First-principles data

Crystal, Space group, Functional, Modulus of rigidity [GPa], Young's modulus E [GPa], measured
Cu3Mg(OH)6Cl2, P-3m1, r2SCAN+U+rVV10, 29, 74, -
PbS₃, "P2₁/m, No. 11", r2SCAN+rVV10, 13, 31, -
Li₃FeN₂, "Ibam, No. 72", r²SCAN, 76, 179, -
CaCu5-type LaNi₅, -, r2SCAN+rVV10, 66, 172, "shear modulus = 62.34 GPa (polycrystal, 0 K, resonant ultrasound), Young's modulus = 162.8 GPa (0 K, resonant ultrasound)"
Zr6AlAs2, P-62m, r²SCAN, 67, 170, -
SrLaNi₈B₂, "P6/mmm, No. 191", LDA, 80, 208, -
Ho5In2Te2, Cmce, r²SCAN, 33, 85, -
anti-Ruddlesden–Popper Ba4As2O, I4/mmm, r2SCAN+rVV10, 25, 62, -
Zr₄Co₂In₅, "P2/m, No. 10", GGA-PBEsol, 59, 148, -
Tc₅Co, "Cmmm, No. 65", r²SCAN, 137, 355, -
Fe2Pd5, C2/c, r²SCAN, 51, 138, -
HfBe₂, "P6/mmm, No. 191", r²SCAN, 111, 260, -
Cu₇As, "P6̄m2, No. 187", r2SCAN+rVV10, 43, 118, -
beta-Ga2O3, C2/m, r²SCAN, 80, 208, "shear modulus = 88 GPa (β, 298 K, Voigt average of measured single-crystal stiffnesses), Young's modulus = 209.3 GPa (single crystal, resonant ultrasound spectroscopy)"
V7(PO4)6, P-1, r2SCAN+U, 63, 163, -
LiBaSb, P63/mmc, r2SCAN+rVV10, 26, 62, -
Co2Pd4As3, Amm2, r²SCAN, 49, 134, -
La₃Zn₂, "P4/mbm, No. 127", r²SCAN, 11, 29, -
Hf5Se4, I4/m, r²SCAN, 51, 130, -
Mg15MoSi16O48, Cm, r²SCAN, 111, 284, -
CaLaFeMoO6, P21, r2SCAN+U, 75, 197, -
RbCu₄Se₃, "P4/mmm, No. 123", r2SCAN+rVV10, 18, 49, -
Sr₁₂Co₆GeSi₁₁O₄₂, "P1, No. 1", r2SCAN+U, 42, 110, -
Ta4Fe4Si7, I4/mmm, r2SCAN+rVV10, 135, 334, -